Computed values

compound; symmetry; case; functional; remark; result; experimental value
ordered Al2Se2Te0.5S0.5; Pmm2; (100) biaxial strain, ε = -1.5%; hybrid DFT (HSE06); -; theoretical direct gap Eg,dir 3.332 eV; -
SrCu2S2; I4/mmm; -; PBEsol+D3; -; conduction-band effective mass 0.26 mₑ; -
RbMnP; P4/nmm; -; rev-vdW-DF2; doubtful: this method may have relaxed the cell to another structure than the given one; volume per atom 28.3 Å³ per atom; -
ordered Mg0.5Zn0.5La2Ag; R-3m; -; DFT (r2SCAN); -; heat of formation -0.22 eV per atom; -
In2Al3P3S3; Pmm2; -; hybrid DFT (HSE06); -; theoretical direct gap Eg,dir 2.387 eV; -
Ti4AlGeC2; P-6m2; -; PET-OMat-S (machine-learned potential); -; K0 143 GPa; -
zinc-blende magnesium selenide; F-43m; -; PBEsol+D3; -; volume per atom 25.9 Å³ per atom; -
Mo3Cd; Pm-3n; -; r2SCAN+rVV10; -; volume per atom 16.2 Å³ per atom; -
HfOI2; R3m; 0.5 GPa; rev-vdW-DF2; -; median of the energy distribution of optical transitions 4.540 eV; -
CaCrRh2; P4/mmm; 3 GPa; DFT (LDA); doubtful; "MAE per atom (> 0 for easy axis) -0.033 meV/atom; MAE per unit volume (positive for easy-axis anisotropy) -0.355 MJ/m³; local orbital moment on the most magnetic species 0.020 μ_B"; -
L10 NiFe; P4/mmm; -; CHGNet 0.3.0 (machine-learned potential); -; volume per atom 11.2 Å³ per atom; volume 11.49 Å³/atom (diffraction)
chromium diarsenide (CrAs2); C2/m; -; hybrid DFT (HSE06); doubtful: it includes the strain energy of another functional's geometry; heat of formation 0.19 eV per atom; -
ordered PbHgSe0.5Te1.5; P-4m2; -; hybrid DFT (HSE06); -; theoretical band gap 1.05 eV; -
cubic perovskite TlNiF3; -; (110) biaxial strain, ε = -2%; hybrid DFT (HSE06); -; "mass density 7.789 g cm⁻³; average nearest-neighbour interatomic distance 2.200 angstrom; shortest Ni–X distance (X in the first shell) 2.018 angstrom; distance from Ni to its farthest first-shell neighbor 2.057 angstrom; out-of-plane strain normal to (110) 1.772 %"; -
CuInGaTe4; P222; -; DFT (LDA); -; DOS within ~0.2 eV of EF 0.558 states/eV per atom; -
COS; R3m; -1% biaxial strain in the (10-10) plane; rev-vdW-DF2; -; volume per atom 20.7 Å³ per atom; -